When B2 Cs2 K1 O6 Sc1 (space group P2_1, #4) (temperature: 300) is calculated with Boltzmann equation in the hybrid HSE06, the direction-averaged lattice thermal conductivity κ_lat at 300 K from the HSE06 phonon BTE is 0.62 W/mK, the lattice contribution to the thermal conductivity at 300 K, minimized over direction (Boltzmann equation, HSE06 hybrid functional) is 0.52 W/mK, the highest-to-lowest directional ratio of lattice thermal conductivity κl at 300 K obtained by solving the BTE with HSE06 is 1.35, the mean frequency-normalised phonon linewidth at 300 K from HSE06 Boltzmann transport is 5.94 % and the relative coherence contribution to the lattice thermal conductivity at 300 K (BTE, HSE06) is 39.34 %.

We ran DFT (r2SCAN) on TiNb3 (space group R-3m) (remark: the magnetic order is undecided) and found that its min(E_non-FM) − EFM is -3 meV per magnetic atom.

We ran hybrid DFT (HSE06) on Fe2 O4 Sr1 (space group P2_1, #4) (temperature: 300) and found that its four-phonon scattering rate normalized to the total rate for heat-carrying phonons at 300 K (BTE at the HSE06 level) is 10.8 % and its mean free path above which phonons carry half of the heat at 300 K (Boltzmann transport, HSE06) is 27.1 nm.

We ran DFT (r2SCAN) on Co1 Ni1 Pt1 (space group Ama2, #40) and found that its formation enthalpy is -0.07 eV atom⁻¹.

When B4 Sc1 V1 (space group P6/mmm, #191) is calculated with DFT (r2SCAN), the formation enthalpy is -0.88 eV atom⁻¹.

When O6 Pt2 Ti1 (space group Pnma, #62) is calculated with r2SCAN+U, the volume is 11.6 Å³ per atom.

We ran r2SCAN+rVV10 on Co1 Ir2 S4 (space group Fd-3m, #227) and found that its volume is 17.0 Å³ per atom.

When the (01-12) surface of Ba2NiTeO6 (space group R-3m) is calculated with r2SCAN+U, the surface energy σ is 0.82 J/m².

We ran DFT (r2SCAN) on the (1 0 0) surface of silver metasilicate (space group Cmc2_1, #36) and found that its valence band maximum below the vacuum level is 5.93 eV.

When Co4 Sb9 Sn3 Y1 (space group R3, #146) is calculated with DFT (r2SCAN), the net magnetic moment μ is 0.00 μB per atom.

When the (1 0 0) surface of N8 Si5 Sr2 (space group Pmn2_1, #31) is calculated with DFT (r2SCAN) (remark: may be polar), the surface energy σ is 2.42 J/m².

When Ca1 Sn4 Te5 (space group Imm2, #44) (temperature: 600, bands: hse06, carriers: holes, doping: 19) is calculated with strained cells' stresses (r2SCAN+rVV10), the AMSET input longitudinal modulus is 75 GPa.

When the (01-14) surface of Cu2 Lu1 S4 Sc1 (space group P3m1, #156) is calculated with DFT (r2SCAN), the surface energy σ is 0.56 J/m².

When MgZn2As2 (space group P-3m1) (temperature: 300) is calculated with derived from AMSET without the carriers' screening of phonons (r2SCAN's bands fitted to HSE06's, with spin-orbit coupling), and from the phonons' Boltzmann equation (r2SCAN), the maximum figure of merit zT under electron doping at 300 K based on the computed lattice thermal conductivity is 0.21.

When Os4 Si3 (space group Pnma, #62) is calculated with DFT (PBEsol), the ρ is 15.49 g cm⁻³, the E_compound − E_competing phases is 80 meV atom⁻¹ and the density of states at the Fermi level is 0.34 per eV per atom.

When the (0 2 1) surface of C4 Cr5 N1 (space group Amm2, #38) (non-spin-polarized) is calculated with DFT (r2SCAN), the surface energy σ is 3.78 J/m².

We ran DFT (r2SCAN) on B2 Co2 Y1 (space group Fddd, #70) and found that its net magnetic moment μ is 0.00 μB per atom.

When La1 Se2 Sr1 (space group P4/mmm, #123) (spin-orbit: if heavy) is calculated with DFT (r2SCAN), the ρ(300 K) for 8 nm × 8 nm wire (r2SCAN, SOC-corrected where applicable) is 41.9 μΩ-cm.

We ran r2SCAN+rVV10 on cubic CaHfF6 and found that its computed VBM–CBM gap is 8.11 eV.

When potassium ditelluride (space group Pbam, #55) is calculated with hybrid DFT (HSE06), the computed smallest direct gap is 1.58 eV and the bandgap calculated with spin–orbit coupling (SOC) is 1.44 eV.

We ran DFT (r2SCAN) on the (3 3 1) surface of pyrochlore bismuth pyrotitanate (remark: perhaps lowered by a distortion) and found that its surface energy σ is 0.76 J/m².

When Sm3O3(PO4) (space group C2/m) is calculated with DFT (r2SCAN), the bulk modulus B0 is 113 GPa.

When Mo1 Nb2 Si1 Te6 (space group Pnma, #62) is calculated with r2SCAN+rVV10, the ρ is 6.89 g cm⁻³, the E_compound − E_competing phases is 7 meV atom⁻¹ and the E_coh is 4.42 eV atom⁻¹.

When zinc-blende GaN (space group F-43m) is calculated with DFT (r2SCAN), the volume is 11.4 Å³ per atom. As measured, GaN (P63mc) has a volume of 11.52 Å³/atom (diffraction).